First-principles data

crystal  space group  functional  average volume per atom [Å³/atom]  experiment
CaSb2F12  C2  r²SCAN+D4  14.5  -
La8P4Se3  C2/m  r2SCAN  29.7  -
Zr2TiTe6  C2/m  LDA  27.6  -
RbCrSe2  R3m  PBEsol  23.9  -
orthorhombic PtSi  Pnma  r2SCAN  15.1  volume 14.79 Å³/atom (diffraction)
Sr2Cu3AuSn4  P1  r2SCAN  23.2  -
Ba3La6Co2Cu  P-31m  PBEsol  35.4  -
Ta8Ru  I4/mmm  r²SCAN+SOC  17.4  -